| crystal | space group | system | measured | functional | result |
|---|---|---|---|---|---|
| AgLa2O3H | Immm | - | - | rVV10 | average DOS within approximately ±0.2 eV of the Fermi level 0.111 states/eV per atom |
| L10 FeNi | - | 8 GPa | FeNi (alloy, Fm-3m) at ambient pressure: ordered moment 2.6 μB (for Fe, neutron diffuse scattering) | WC | average DOS within approximately ±0.2 eV of the Fermi level 0.646 states/eV per atom; mean carrier speed at the Fermi energy 4.401 10⁵ m/s; electron spin polarization in an energy window around E_F -12.78 %; largest local magnetic moment (spin contribution) 2.432 Bohr magnetons |
| TiCrP | P-62m | - | - | HSE06 hybrid DFT | average DOS within approximately ±0.2 eV of the Fermi level 0.325 states/eV per atom |
| Ca3Ag2Sn | P4/mmm | constrained to the Ca3Ag2Ga lattice | - | DFT-LDA | average DOS within approximately ±0.2 eV of the Fermi level 0.472 states/eV per atom |
| ZrNiSi3 | Cmmm | at 6 GPa | - | optB86b-vdW | average DOS within approximately ±0.2 eV of the Fermi level 0.207 states/eV per atom |
| CaIn2Sb | P4/mmm | at 4.5 GPa | - | mBEEF | average DOS within approximately ±0.2 eV of the Fermi level 0.423 states/eV per atom |
| Ti2Ru | P-3m1 | - | - | DFT (PBEsol) | average DOS within approximately ±0.2 eV of the Fermi level 1.042 states/eV per atom; electron spin polarization in an energy window around E_F -2.25 %; largest local magnetic moment (spin contribution) 0.743 Bohr magnetons |
| SiTe2 | I4/mcm | at 3 GPa | - | HSE06 hybrid DFT | average DOS within approximately ±0.2 eV of the Fermi level 0.217 states/eV per atom |
| WPt6Ga | P4/mmm | - | - | r2SCAN meta-GGA | average DOS within approximately ±0.2 eV of the Fermi level 0.655 states/eV per atom; G_H 85.49 GPa; Hill-averaged Young's modulus 231.2 GPa; C11 358.6 GPa; C12 227.0 GPa; C13 206.5 GPa |
| HfTaSeTe3 | Pm | under biaxial strain of -1% in the (001) plane | - | N12 | average DOS within approximately ±0.2 eV of the Fermi level 0.470 states/eV per atom |
| 1T-ZrTe2 | P-3m1 | uniaxial strain ∥ [11-20]: -1% | - | DFT (PBEsol) | average DOS within approximately ±0.2 eV of the Fermi level 0.332 states/eV per atom; mean carrier speed at the Fermi energy 4.535 10⁵ m/s |
| Ni7Cu2 | C2/m | constrained to the Pd7Cu2 lattice | - | WC | average DOS within approximately ±0.2 eV of the Fermi level 1.986 states/eV per atom; electron spin polarization in an energy window around E_F -79.75 %; largest local magnetic moment (spin contribution) 0.676 Bohr magnetons |